DFT results

TaW2MoN4 (P-3m1), -1.6% biaxial strain in the (0001) plane / r²SCAN / volume 10.0 Å³/atom
AuZn₃ (Pm-3m, #221) / GGA-PBE / volume 15.5 Å³/atom [observed: AuZn3 (Pm-3n): volume = 15.43 Å³/atom (diffraction)]
As₂GaIn (P3m1, #156) / MACE-MPA-0 (machine-learned potential) / volume 26.9 Å³/atom
Nb (niobium metal) / GGA-PBEsol / volume 17.4 Å³/atom [observed: volume = 18.07 Å³/atom (diffraction)]
Co₃Ir₃MoTi (P-4m2, #115), (001) biaxial strain, ε = -1% / LAK / volume 13.2 Å³/atom
Co3Cr4O6F6 (I-43m) / PBE+U / volume 14.4 Å³/atom
GeCrTe3 (R-3), +1% biaxial strain in the (0001) plane / PBE+D3(BJ) / volume 26.6 Å³/atom [observed: unstrained GeCrTe3 (R-3): volume = 27.36 Å³/atom (270 K, diffraction)]
GePt₂Si (Pmc2₁, #26), under uniaxial strain of +1.5% in the [010] direction / MACE-MPA-0 (machine-learned potential) / volume 16.0 Å³/atom
tetragonal perovskite BTO, (001) biaxial strain, ε = +0.5% / GGA-PBEsol / volume 12.9 Å³/atom [observed: unstrained BaTiO3 (P4mm): volume = 12.86 Å³/atom (diffraction)]
AlSb (aluminum antimonide) / PBE+D3 / volume 29.6 Å³/atom [observed: volume = 28.86 Å³/atom (diffraction)]
AlAs₄Ga₅P₂ (R3, #146), at a pressure of 2 GPa / PET-OMAD-S+D3(BJ) (machine-learned potential) / volume 20.7 Å³/atom
ZnSO₄ (zinc sulphate) (F-43m, #216) / MACE-MPA-0+D3(BJ) (machine-learned potential) / volume 20.4 Å³/atom [observed: ZnSO4 (Pnma): volume = 11.55 Å³/atom (diffraction)]